Computed values

According to PBE0, CdScInO₄ (R3m) has a calculated direct band gap of 3.281 eV.

According to GGA-PBE, CoPt (Pm-3m) has an electronic density of states near the Fermi level (within about 0.2 eV) of 1.665 states/eV per atom, a near-EF spin polarization of -86.80 % and a largest local magnetic moment (spin contribution) of 1.970 Bohr magnetons. Experimentally, CoPt (P4/mmm) has an ordered moment of 1.7 μB (powder, for Co, neutron diffraction).

According to DFT-LDA, CsCl-type LuAu (biaxial ε∥ = +2%, (001) plane) has a Fermi-surface average of vF of 6.873 10⁵ m/s.

At the MS2 level, L11 PtCu (R3̄m) shows an enthalpy of formation of -0.15 eV/atom.

According to GGA-PBE, PdNi₃ (R3̄m) (NM calculation) has a volume of 12.1 Å³ per atom.

According to MACE-MPA-0 (machine-learned potential), YSc2Al2As5 (R3m) (remark: without LO-TO splitting) has an ω_max(Γ) of 248 cm-1.

At the r2SCAN meta-GGA level, SbSe₃ (P4/mmm) (shear strain of +5.4% between the [001] and [100] directions) shows a calculated band gap of 0.00 eV.

At the GGA-PBEsol level, NaCaBO₃ (C2/c) shows a calculated band gap of 3.10 eV.

According to DFT-LDA, VPtNi (Imm2) (+2% uniaxial strain along [100], other dimensions held) has an electronic density of states near the Fermi level (within about 0.2 eV) of 0.847 states/eV per atom and a Fermi-surface average of vF of 3.370 10⁵ m/s.

At the GGA-PBE level, Al₅P₄Sb (I4̄) (remark: doubtful: it includes the strain energy of another functional's geometry) shows an enthalpy of formation of -0.51 eV/atom.

At the GGA-PBEsol level, Cs₄RhCuC₄ (P3̄m1) (biaxial ε∥ = +4.5%, (112̄0) plane) shows a unit-cell edge length a of 5.782 Å, a lattice parameter c of 10.59 Å, a mass density of 4.208 g/cm3, an average nearest-neighbour interatomic distance of 2.230 Å, a shortest C–neighbor distance in the first coordination shell of 1.296 Å and a longest C–neighbour distance in the first coordination sphere of 1.296 Å.

At the r2SCAN+rVV10 level, La₃LuO₆ (Cm) (remark: doubtful) shows a harmonic mean of the directional hole effective masses of 2.858 m₀.

At the LDA (VWN) level, NbBiBr (P3m1) shows a calculated band gap of 0.00 eV.

According to HSE06@PBE, WSe₂ (R3m) (in the unit cell of WS₂) has a calculated band gap of 1.10 eV. In the lab, unstrained WSe2 (2H) shows a band gap of 1.2 eV (indirect, bulk).

At the DFT-LDA level, La2SSe2 (P-6m2) shows a compression modulus of 55 GPa.

At the r2SCAN meta-GGA level, Na2NI (P-6m2) (on the lattice of Na2NBr) shows an average nearest-neighbour interatomic distance of 2.420 Å and an average nearest-neighbor distance at the 6-coordinate I site of 3.007 Å.

At the GGA-PBEsol level, CuAl2O4 (Fd-3m) shows a mass density of 4.572 g/cm3, an average nearest-neighbour interatomic distance of 1.917 Å, a unit-cell edge length a of 8.079 Å and an average nearest-neighbor distance at the 6-coordinate Al site of 1.913 Å. When it is measured, the density is 4.625 g/cm³ (spinel, X-ray density) and a = 8.076 Å (powder XRD).

At the DFT-LDA level, Ta₃Nb₃Ge₂ (R32) (remark: doubtful: it includes the strain energy of another functional's geometry) shows an enthalpy of formation of -0.26 eV/atom.

At the GGA-PBEsol level, In₂GaAs₃ (P3m1) shows a mass density of 5.504 g/cm3, an average nearest-neighbour interatomic distance of 2.541 Å, a unit-cell edge length a of 4.204 Å, a lattice parameter c of 10.33 Å and an average nearest-neighbor distance at the 4-coordinate As site of 2.578 Å.

According to GGA-PBEsol, Nb has an electronic density of states near the Fermi level (within about 0.2 eV) of 1.492 states/eV per atom, a Fermi-surface average of vF of 5.706 10⁵ m/s and an energy relative to fcc of -344.5 meV per atom.

According to MACE-MPA-0 (machine-learned potential), MoTi3Ge4 (R3) has a Voigt–Reuss–Hill shear modulus of 48.45 GPa, a polycrystalline Young's modulus (Hill) of 131.3 GPa, a C11 of 208.9 GPa, a C12 of 110.7 GPa, a C13 of 119.7 GPa and a C33 of 243.1 GPa.

According to DFT-LDA, CsKO (F4̄3m) has an electron band mass of 0.35 m₀.

At the GGA-PBEsol level, LaNiGa₂ (Cmmm) (P = 6 GPa) shows a volume of 18.1 Å³ per atom.

According to PBE+D3(BJ), TaPF (P3m1) (under uniaxial strain of +1% in the [11̄00] direction) has an average transverse strain of -0.300 %.

According to GGA-PBEsol, Sr₂HfFeO₆ (Fm3̄m) has a volume of 11.9 Å³ per atom.

According to GGA-PBE, TaCrN₂ (Imm2) has a volume of 9.7 Å³ per atom.

At the GGA-PBE level, TiSiC₂ (P6₃mc) shows an enthalpy of formation of -0.14 eV/atom.

At the GGA-PBEsol level, PbSn₄Se₅ (I4/mmm) shows a volume of 26.6 Å³ per atom.

At the SevenNet-0 (machine-learned potential) level, CuSbTe₂ (P4̄m2) (remark: without LO-TO splitting) shows an ω_max(Γ) of 159 cm-1.

At the GGA-PBE level, MgCuO₂ (Cm) shows a mass density of 4.144 g/cm3, an average nearest-neighbour interatomic distance of 1.971 Å, a unit-cell edge length a of 11.87 Å, a cell length b of 3.291 Å, a lattice parameter c of 7.637 Å and an angle β between the conventional lattice vectors a and c of 105.1 deg.

According to GGA-PBE, Cu₂NiSe₃ (P6̄m2) (P = 4.5 GPa) has a unit-cell edge length a of 3.930 Å, a lattice parameter c of 16.94 Å, a mass density of 6.195 g/cm3, an average nearest-neighbour interatomic distance of 2.326 Å, a shortest Se–neighbor distance in the first coordination shell of 2.269 Å and a longest Se–neighbour distance in the first coordination sphere of 2.434 Å.

At the DFT-LDA level, WHfS₄ (P6̄m2) (remark: doubtful) shows an electronic density of states near the Fermi level (within about 0.2 eV) of 0.158 states/eV per atom.